Task: estimate the DFT (r2SCAN) result for Ti3Sn in Cmcm.
Answer: energy of formation -0.34 eV/atom

Task: estimate the DFT (LDA) result for delafossite PdCoO2 in R-3m.
Answer: energy of formation -1.20 eV/atom

Task: estimate the N12 result for monoclinic GaAlZn2La2 in Cm, #8.
Answer: energy of formation -0.53 eV/atom

Task: estimate the hybrid DFT (HSE06) result for cubic SnPt in P213, #198.
Answer: energy of formation -0.44 eV/atom
In experiments on SnPt (P63/mmc), the formation enthalpy is -117.2 kJ/mol (298 K, direct calorimetry).

Q: What does MACE-MPA-0 (machine-learned potential) give for Mg2Cu2AsP in Imma?
A: The energy of formation is -0.38 eV/atom.

Task: estimate the DFT (LDA) result for Ti6NbAlC4 in P-6m2 (remark: doubtful: it includes the strain energy of another functional's geometry).
Answer: energy of formation -0.72 eV/atom

Q: What does DFT (LDA) give for tetragonal MgCs2H4 in I4/mmm, #139?
A: The energy of formation is -0.40 eV/atom.

Q: What does TM give for Ca2LaTaO6 in C2/m (remark: doubtful: it includes the strain energy of another functional's geometry)?
A: The energy of formation is -3.15 eV/atom.

Q: What does r2SCAN+SOC give for Sr2Ir2InSi in P4mm?
A: The energy of formation is -0.59 eV/atom.

Q: What does DFT (r2SCAN) give for trigonal Tl2Y2SSe3 in P3m1, #156?
A: The energy of formation is -1.65 eV/atom.

Q: What does hybrid DFT (HSE06) give for monoclinic K3Fr2Cl5 in C2/m, #12?
A: The energy of formation is -2.03 eV/atom.

Task: estimate the SevenNet-l3i5 (machine-learned potential) result for monoclinic Pt6ScY2Ca3 in C2, #5.
Answer: energy of formation -1.07 eV/atom

Task: estimate the vdW-DF3-opt2 result for rhombohedral AlInSc2N4 in R3m, #160.
Answer: energy of formation -1.34 eV/atom

Task: estimate the revTPSS result for tetragonal Ga2Pt2Ba in I4/mmm, #139 (remark: doubtful: it includes the strain energy of another functional's geometry).
Answer: energy of formation -0.71 eV/atom

Q: What does PET-OMAD-S (machine-learned potential) give for La4Mg3Ga in R-3m?
A: The energy of formation is -0.27 eV/atom.

Task: estimate the SevenNet-0 (machine-learned potential) result for CaY2S3O in Cm.
Answer: energy of formation -2.40 eV/atom

Task: estimate the DFT (LDA) result for rhombohedral BAlPSb in R3m, #160.
Answer: energy of formation -0.11 eV/atom

Q: What does PET-OMAD-S (machine-learned potential) give for LaAlPAs in P-4m2?
A: The energy of formation is -0.59 eV/atom.

Q: What does DFT (r2SCAN) give for tetragonal Ba4PTe2I in I4/mmm, #139?
A: The energy of formation is -1.90 eV/atom.

Q: What does PET-MAD-S 1.6 (machine-learned potential) give for monoclinic Bi2ScS4Br in C2/m, #12?
A: The energy of formation is -1.11 eV/atom.

Task: estimate the DFT (r2SCAN) result for InAl3PSb3 in R3m.
Answer: energy of formation -0.31 eV/atom

Task: estimate the BEEF-vdW result for tetragonal ZrY2O3 in I4/mmm, #139.
Answer: energy of formation -2.66 eV/atom

Q: What does DFT (LDA) give for monoclinic PtPdLa4Si6 in C2, #5 (remark: doubtful: it includes the strain energy of another functional's geometry)?
A: The energy of formation is -0.94 eV/atom.

Q: What does DFT-PBEsol give for rhombohedral ErTlTe2 in R-3m, #166 (remark: not the ground state)?
A: The energy of formation is -0.98 eV/atom.

Task: estimate the MS-PBEl result for hexagonal ZnHf4N2S in P-6m2, #187 (remark: doubtful: it includes the strain energy of another functional's geometry).
Answer: energy of formation -1.21 eV/atom

Q: What does DFT (r2SCAN) give for cubic TlPtHfLi in F-43m, #216?
A: The energy of formation is -0.60 eV/atom.

Task: estimate the PBEsol+D3 result for orthorhombic RbKCl2F2 in Cmcm, #63.
Answer: energy of formation -2.15 eV/atom

Task: estimate the DFT (LDA) result for trigonal Co2BaO6 in P-31m, #162 (remark: doubtful).
Answer: energy of formation -1.64 eV/atom

Q: What does DFT-PBEsol give for Co3Ga2Ge2 in Immm?
A: The energy of formation is -0.27 eV/atom.

Q: What does vdW-DF3-opt1 give for tetragonal In2RhZn in P4/mmm, #123?
A: The energy of formation is -0.08 eV/atom.

Task: estimate the hybrid DFT (HSE06) result for tetragonal In2MgSc3 in P4/mmm, #123.
Answer: energy of formation -0.38 eV/atom

Task: estimate the DFT-PBEsol result for monoclinic HgCdMgSe3 in Cm, #8.
Answer: energy of formation -0.65 eV/atom